Within HSE12s, Si5C (P3m1) is found to have a calculated band-gap energy of 0.00 eV.

Within PET-OMat-S (machine-learned potential), Ag2B2TeS2Se (C2) (remark: doubtful: the cell and its end members may not have kept one structure) is found to have a mixing energy relative to Ag₂B₂S₃Se and Ag₂B₂Te₃Se in the C2 structure of -3.221 meV/atom.

Within GGA-PBEsol, orthorhombic Ga₂Al₂P₃Sb (Cmm2, #35) is found to have a directionally averaged hole effective mass (harmonic mean) of 0.212 mₑ, a Hill-averaged shear modulus G_H of 42.36 GPa, an isotropic Young's modulus in the Voigt–Reuss–Hill (VRH) scheme of 106.9 GPa, a max. Γ phonon freq. (computed cell) of 409.4 cm^-1, a Poisson's ratio ν_H in the Hill approximation of 0.262 and a Vickers hardness H_V from an empirical formula of 6.396 GPa.

tetragonal BeAg₂SiTe₄ (I4̄2m, #121) was studied in r2SCAN+rVV10 (remark: doubtful: it includes the strain energy of another functional's geometry), where its formation energy per atom equals -0.11 eV/atom.

tetragonal intermetallic CoAl₄ (I4/m, #87) was studied in HSEsol, where its calculated band-gap energy equals 0.00 eV.

Within PET-OMAD-S (machine-learned potential), SnPbGeSi (I212121) is found to have an atomic volume of 28.7 Å³/atom.

Within GGA-PBEsol, tetragonal intermetallic Ta₂W₂Ru (I4/mmm, #139) is found to have a formation energy per atom of -0.20 eV/atom.

Within PET-OMat-S (machine-learned potential), orthorhombic KC (potassium carbide) (Immm, #71) is found to have an atomic volume of 26.9 Å³/atom. Experiment gives KC (C2/m) a volume of 32.07 Å³/atom (diffraction).

Within WC, tetragonal intermetallic MnCoZn₄ (P4/mmm, #123) (-3% [100] uniaxial strain) is found to have a DOS within ~0.2 eV of E_F of 0.600 states/eV per atom, a spin polarisation of the electronic states near the Fermi level of -41.37 % and a largest on-site spin moment of 2.522 Bohr magnetons.

Within HLE16, tetragonal CsCuC₂ (cesium copper carbide) (P4/mmm, #123) (remark: doubtful) is found to have a directionally averaged hole effective mass (harmonic mean) of 1.391 mₑ.

Within DFT-LDA, tetragonal intermetallic Ca₃Ag₂Ga (P4/mmm, #123) is found to have a formation energy per atom of -0.38 eV/atom.

Within HSE06 hybrid DFT, tetragonal LaSn₂Sb (lanthanum tin antimonide) (P4/mmm, #123) (remark: without LO-TO splitting) is found to have a highest phonon wavenumber at q = 0 (without LO–TO splitting) of 140 cm^-1.

Within N12, trigonal Ge₂Sn₄Se₅Te (P3m1, #156) (biaxial ε_∥ = -1.5%, (112̄0) plane) is found to have a lowest zone-center optical phonon frequency (negative if imaginary) of 27.65 cm^-1.

Within MACE-MPA-0 (machine-learned potential), trigonal CaSn₂Se₃ (calcium tin selenide) (P3̄m1, #164) is found to have a formation energy per atom of -0.93 eV/atom.

Within GGA-PBEsol, monoclinic Ga₃AlN₃Sb (Cm, #8) (at the lattice parameters of In₃AlN₃Sb) (remark: without LO-TO splitting) is found to have a highest phonon wavenumber at q = 0 (without LO–TO splitting) of 493 cm^-1.

tetragonal intermetallic AuCu₅Al₂ (I4/mmm, #139) was studied in r2SCAN meta-GGA, where its atomic volume equals 13.0 Å³/atom.

YAuCuIn (Imm2) was studied in SOGGA, where its atomic volume equals 18.8 Å³/atom.

MnCo2Sn (Fm-3m) (+1.12% shear strain between [110] and [001]) was studied in DFT-LDA, where its net spin moment equals 1.25 μB per atom. When unstrained MnCo2Sn (Fm-3m) is measured, the saturation moment per atom is 1.27 μB.

CoAl (P213) was studied in r2SCAN meta-GGA, where its max. Γ phonon freq. (computed cell) equals 425.6 cm^-1.

monoclinic BaSr₃C₈ (barium strontium carbide) (C2, #5) was studied in DFT-LDA (remark: doubtful: the cell isn't fully relaxed), where its effective mass of electrons equals 0.49 mₑ.

Within r2SCAN meta-GGA, rhombohedral MgZn₃O₄ (magnesium zinc oxide) (R3̄m, #166) (P = 8 GPa) is found to have a volumetric change of -3.882 %.

Within AM05, L12 TiPd₃ (+3% [111] uniaxial strain) (remark: doubtful: the average over energy may be far from the value at the Fermi level itself, and can even change the other way) is found to have a DOS within ~0.2 eV of E_F of 0.608 states/eV per atom and an average Fermi velocity of 2.019 10⁵ m/s.

Within vdW-DF-cx, tetragonal La₃GaO (lanthanum gallium oxide) (P4/mmm, #123) is found to have a formation energy per atom of -1.43 eV/atom.

trigonal SbSBr (antimony sulfide bromide) (P3m1, #156) was studied in r2SCAN+rVV10, where its formation energy per atom equals -0.56 eV/atom.

CsSeO4 (P-1) was studied in MACE-MPA-0 (machine-learned potential), where its formation energy per atom equals -1.13 eV/atom.

Within DFT-LDA, tetragonal ScBiS (scandium bismuth sulfide) (P4/nmm, #129) (remark: without LO-TO splitting) is found to have a highest phonon wavenumber at q = 0 (without LO–TO splitting) of 324 cm^-1.

Within rVV10, CuSbF6 (R-3) is found to have a net spin moment of 0.02 μB per atom.

trigonal intermetallic BaSrZn₂In₂ (P3̄m1, #164) was studied in r2SCAN meta-GGA, where its calculated band-gap energy equals 0.00 eV.

Within r2SCAN meta-GGA, orthorhombic ZnHg₃S₃Te (Pmn2₁, #31) (remark: doubtful: the gap is so narrow that the bands may be inverted) is found to have an effective mass of electrons of 0.04 mₑ.

Within HSE06 hybrid DFT, tetragonal HfAs (hafnium arsenide) (P4/nmm, #129) is found to have a calculated band-gap energy of 0.00 eV.

trigonal RbMgAsCl₆ (P312, #149) was studied in GGA-PBEsol, where its bulk modulus equals 17 GPa.

Within PET-MAD-S 1.6 (machine-learned potential), Ca2MgGa3 (R-3m) is found to have a single-crystal elastic constant C44 of 27.89 GPa, a Poisson's ratio ν_H in the Hill approximation of 0.222, a longitudinal wave velocity of the polycrystalline aggregate of 4.621 km s⁻¹, a transverse acoustic velocity v_T in polycrystalline form of 2.764 km s⁻¹ and a Debye characteristic temperature from elastic data of 325.2 K.